diamond cubic silicon
functional: PBE
lattice parameter along the a axis: 5.470 Å
lab value: a = 5.4 Å (approximate, rounded value)

orthorhombic Rb2PbO3 [Cmc2_1], aluminum-for-lead substitution, 1 in 6
functional: PBE
lattice parameter along the a axis: 11.00 Å
unit cell dimension b: 7.563 Å
c: 6.011 Å
doped-site bond distance d_avg, averaged over the 5 nearest neighbours: 1.898 Å
per-atom volume change ΔV/V0: -2.525 %

Mo5B6 [Cmmm], V substituting for Mo (site 1 of 3), 10% V
functional: r2SCAN
lattice parameter along the a axis: 3.066 Å
unit cell dimension b: 22.24 Å
c: 3.142 Å
doped-site bond distance d_avg, averaged over the 7 nearest neighbours: 2.315 Å
per-atom volume change ΔV/V0: -1.137 %

tetragonal In5P3Bi2 [I-4m2]
functional: PBEsol
lattice parameter along the a axis: 4.377 Å
c: 31.22 Å
density: 6.024 g/cm^3
mean NN distance: 2.644 Å
closest atom–atom distance: 2.591 Å

monoclinic ordered Ga0.25Al0.75P0.25As0.75 [Cm]
functional: PBE
lattice parameter along the a axis: 13.31 Å
unit cell dimension b: 4.018 Å
c: 6.951 Å
density: 3.687 g/cm^3
mean NN distance: 2.435 Å
conventional-cell β: 100.1 deg

monoclinic TaNbO5 [Pm], molybdenum-for-niobium substitution, 1 in 4
functional: PBE
lattice parameter along the a axis: 3.877 Å
unit cell dimension b: 3.875 Å
c: 6.829 Å
doped-site bond distance d_avg, averaged over the 6 nearest neighbours: 1.973 Å
per-atom volume change ΔV/V0: -0.318 %

rhombohedral barium titanate, nitrogen-for-oxygen substitution, 4.76% N
functional: PBEsol
lattice parameter along the a axis: 5.655 Å
c: 6.953 Å
⟨dNN⟩ at the dopant site: 1.978 Å
per-atom volume change ΔV/V0: 0.600 %

hexagonal WSnSe4 [P-6m2], vanadium-for-tin substitution, 1 in 4
functional: PBE+D3(BJ)
lattice parameter along the a axis: 3.444 Å
c: 12.74 Å
doped-site bond distance d_avg, averaged over the 6 nearest neighbours: 2.483 Å
per-atom volume change ΔV/V0: -2.331 %

orthorhombic InGa2PAs2 [Imm2], sulfur-for-arsenic substitution, 25% S
functional: r2SCAN
lattice parameter along the a axis: 4.119 Å
unit cell dimension b: 12.14 Å
c: 5.733 Å
doped-site bond distance d_avg, averaged over the 4 nearest neighbours: 2.521 Å
per-atom volume change ΔV/V0: 1.263 %

Ga2SeS [P63mc], As substituting for S, under -1.5% of biaxial strain in the (0001) plane, 1 in 8
functional: PBE+D3(BJ)
lattice parameter along the a axis: 3.625 Å
c: 15.60 Å
doped-site bond distance d_avg, averaged over the 3 nearest neighbours: 2.391 Å
per-atom volume change ΔV/V0: -1.589 %

orthorhombic Ti3NbSi8 [Amm2]
functional: PBEsol
lattice parameter along the a axis: 7.151 Å
unit cell dimension b: 3.516 Å
c: 13.45 Å

tetragonal Au3CuIn2 [P4mm]
functional: r2SCAN
lattice parameter along the a axis: 3.595 Å
c: 8.490 Å

hexagonal LuGaO3 [P6_3/mmc]
functional: PBEsol
lattice parameter along the a axis: 3.418 Å
c: 11.56 Å
density: 8.310 g/cm^3
mean NN distance: 1.980 Å
average bond length from Lu to its 6 closest atoms: 2.205 Å
lab value: LuGaO3 (phase not stated): density 8.8 g/cm³

trigonal ZrSnS2Se2 [P3m1], nitrogen-for-sulfur substitution (next to 3 Sn), 1 in 8
functional: PBE+D3(BJ)
lattice parameter along the a axis: 3.681 Å
c: 11.77 Å
doped-site bond distance d_avg, averaged over the 3 nearest neighbours: 2.178 Å
per-atom volume change ΔV/V0: -3.175 %

triclinic Ge2Si [P-1]
functional: r2SCAN
lattice parameter along the a axis: 3.954 Å
unit cell dimension b: 6.836 Å
c: 10.45 Å

Hf4CN3 [C2/m]
functional: r2SCAN
lattice parameter along the a axis: 10.65 Å
unit cell dimension b: 3.212 Å
c: 5.566 Å
conventional-cell β: 99.96 deg

GeSc2Se2Te2 [R3m]
functional: rVV10
lattice parameter along the a axis: 3.991 Å
c: 41.46 Å

L-antimony(III) oxyfluoride [Pnma], sulfur-for-fluorine substitution, 1 in 8
functional: PBE+D3(BJ)
lattice parameter along the a axis: 8.857 Å
unit cell dimension b: 4.113 Å
c: 5.609 Å
⟨dNN⟩ at the dopant site: 2.470 Å
per-atom volume change ΔV/V0: 3.605 %

m-zirconia, hafnium-for-zirconium substitution, 1 in 8
functional: PBEsol
lattice parameter along the a axis: 5.124 Å
unit cell dimension b: 5.208 Å
c: 5.290 Å
doped-site bond distance d_avg, averaged over the 7 nearest neighbours: 2.136 Å
per-atom volume change ΔV/V0: -0.394 %

cubic ordered Al0.75In0.25N [P-43m]
functional: r2SCAN
lattice parameter along the a axis: 4.522 Å

tetragonal Cs2PbSnBr6 [P4/mmm]
functional: PBEsol
lattice parameter along the a axis: 5.809 Å
c: 11.63 Å
density: 4.532 g/cm^3
mean NN distance: 3.130 Å
average bond length from Br to its 2 closest atoms: 2.906 Å

trigonal B2NSb [P3m1]
functional: PBE
lattice parameter along the a axis: 3.224 Å
c: 5.408 Å
density: 5.368 g/cm^3
mean NN distance: 1.793 Å
average bond length from Sb to its 4 closest atoms: 2.195 Å

trigonal InAl5As6 [P-3m1]
functional: r2SCAN
lattice parameter along the a axis: 3.793 Å
c: 18.24 Å

HfMoFe2Sb2 [R3m], Sc substituting for Hf, 1 in 4
functional: PBEsol
lattice parameter along the a axis: 4.186 Å
c: 20.38 Å
doped-site bond distance d_avg, averaged over the 10 nearest neighbours: 2.825 Å
per-atom volume change ΔV/V0: 0.135 %

orthorhombic TaWN2 [Pmm2], titanium-for-tantalum substitution, 1 in 8
functional: PBEsol
lattice parameter along the a axis: 2.847 Å
unit cell dimension b: 2.885 Å
c: 4.990 Å
doped-site bond distance d_avg, averaged over the 6 nearest neighbours: 2.186 Å
per-atom volume change ΔV/V0: -0.777 %

monoclinic Pt2TiAl6 [C2/m]
functional: PBE
lattice parameter along the a axis: 5.800 Å
unit cell dimension b: 5.811 Å
c: 10.35 Å

monoclinic LiGeTaO5 [C2/c]
functional: PBEsol
lattice parameter along the a axis: 7.609 Å
unit cell dimension b: 8.122 Å
c: 7.505 Å
lab value: a = 7.589, b = 8.13, c = 7.509 Å (diffraction structure determination, on the paper's own axes)

trigonal ordered NbS1.5Se0.5 [P3m1], tantalum-for-niobium substitution (next to 6 S), 1 in 8
functional: PBE+D3(BJ)
lattice parameter along the a axis: 3.332 Å
c: 12.11 Å
doped-site bond distance d_avg, averaged over the 6 nearest neighbours: 2.468 Å
per-atom volume change ΔV/V0: 0.236 %

rhombohedral nickel [R-3m], under +1.6% of biaxial strain in the (111) plane
functional: PBE
lattice parameter along the a axis: 2.526 Å
c: 6.031 Å

tin selenide, free-standing 2D crystal
functional: PBEsol
lattice parameter along the a axis: 4.236 Å
unit cell dimension b: 4.249 Å
mean NN distance: 2.695 Å
out-of-plane distance between the outermost atoms: 2.704 Å
average bond length from Sn to its 5 closest atoms: 2.940 Å

trigonal MgI2O6 [P3]
functional: PBE+D3(BJ)
lattice parameter along the a axis: 5.611 Å
density: 4.894 g/cm^3
average interlayer spacing: 4.656 Å

hexagonal NbWTe4 [P-6m2]
functional: rev-vdW-DF2
lattice parameter along the a axis: 3.601 Å
c: 13.90 Å